Calculated properties

crystal	symmetry	system	theory	remark	calculated minimum direct band gap [eV]	lab value
ThIrBi	F-43m	(110) surface, 9.6 Å film	r²SCAN+SOC	-	0.211	-
rhombohedral CuSr2O2Br (11-20) surface	R-3m	6.0 Å thick	HSE06 hybrid DFT	-	2.747	-
ilmenite-type ZnSnO3	R-3	(10-11) surface, 13.1 Å film	HISS	-	3.912	bulk ZnSnO3 (R-3): band gap = 3.7 eV (powder, optical absorption)
ZnInNO	Pca21	(100) surface, 11.7 Å film	HSE06 hybrid DFT	-	1.514	-
monoclinic AuAsTe (001) surface	C2/m	13.1 Å thick	HSE06 hybrid DFT	doubtful	1.204	-
orthorhombic LiCsI2	Immm	-	HSE06 hybrid DFT	-	4.868	-
monoclinic GeSi2O6 (010) surface	C2/c	11.1 Å thick	HISS	-	5.169	-
tetragonal CrCu2Se4	I-42m	-	rVV10	doubtful: the gap is so narrow that the bands may be crossed or inverted	0.345	-
AgH3NBr	P21/m	(010) surface, 5.9 Å film	HISS	-	4.339	-
monoclinic Ba4SbBr5 (010) surface	C2/m	4.9 Å thick	HSE06 hybrid DFT	-	1.791	-
SnSiGe2	Pmc21	-	TASK	-	0.450	-
tetragonal CuSrSF (100) surface	P4/nmm	9.7 Å thick	HSE06 hybrid DFT	-	2.630	bulk CuSrSF (P4/nmm): band gap = 3.1 eV